| compound | symmetry | system | functional | remark | result | experiment |
|---|---|---|---|---|---|---|
| Ruddlesden-Popper Ba4Pb3O10 | - | - | vdW-DF-cx | doubtful: it includes the strain energy of another functional's geometry | formation energy per atom -2.03 eV per atom | - |
| CrB-type vanadium monoboride | - | -2.25% axial strain in the [100] direction | LDA | - | electronic DOS in a window of about ±0.2 eV centered on the Fermi energy 0.311 states/eV per atom; average electron speed at the Fermi level 4.120 10⁵ m/s | - |
| C1 O1 Te1 | R3m, No. 160 | - | r²SCAN+D3(BJ) | - | electron effective mass 1.08 m0 | - |
| Ag1 Cl1 Rb2 | Cmcm, No. 63 | - | GAM | - | formation energy per atom -0.91 eV per atom | - |
| Fe8Au | Immm | no spin | GGA-PBEsol | doubtful: the cells may differ in a second way, such as a distortion that only some of them made, so their differences needn't come from the stated change | atomic volume 10.7 Å³ per atom | - |
| Co3CuInSb | P3m1 | - | N12 | - | net spin moment 0.15 μB per atom | - |
| Cu2 Rb2 S1 Te1 | Amm2, No. 38 | -1.5% axial strain in the [010] direction | HSE | - | atomic volume 35.1 Å³ per atom | - |
| Al1 Ga1 S1 Se1 Te1 | P1, No. 1 | (100)-plane biaxial strain: -1.5% | r²SCAN | - | largest Ga–ligand distance in the first coordination shell 2.656 Å; (100) out-of-plane strain 0.550 % | - |
| ordered HgS0.4Te0.6 | I-4m2, No. 119 | - | Stillinger-Weber (force field) | - | atomic volume 30.0 Å³ per atom | - |
| Be4 Ge1 Os1 | F-43m, No. 216 | - | optPBE-vdW | - | atomic volume 9.9 Å³ per atom | - |
| Co1 Rh4 Zr5 | P4/mmm, No. 123 | - | GGA-PBEsol | - | lattice parameter a 3.238 Å; c lattice constant 16.10 Å; crystal density 9.116 g/cm3; mean distance to the closest neighbouring atom 2.792 Å | - |
| Co1 Fe3 Pd4 | P4/mmm, No. 123 | - | EAM (force field) | - | bulk modulus K 179 GPa | - |
| Cr2Mn3Al | P4/mmm | at 5 GPa | r²SCAN | - | volume strain εV -1.882 % | - |
| C14H12F12I2N2 | P-1, No. 2 | under an applied pressure of 2 GPa | r²SCAN+D3(BJ) | - | lattice parameter a 4.896 Å; lattice constant b 9.202 Å; c lattice constant 10.20 Å; crystal density 2.636 g/cm3; mean distance to the closest neighbouring atom 1.256 Å; smallest first-neighbour distance of iodine 2.161 Å | C14H12F12I2N2 (P-1): a = 5.241, b = 9.739, c = 10.387 Å (single crystal, 90 K, single-crystal XRD, on the paper's own axes) |
| As1 B2 Bi1 | R3m, No. 160 | -2% axial strain in the [11-20] direction | r²SCAN | - | average transverse strain 0.292 % | - |
| Pd1 Ti1 | P4/mmm, No. 123 | - | EV93 | - | electronic DOS in a window of about ±0.2 eV centered on the Fermi energy 1.341 states/eV per atom; average electron speed at the Fermi level 3.488 10⁵ m/s | - |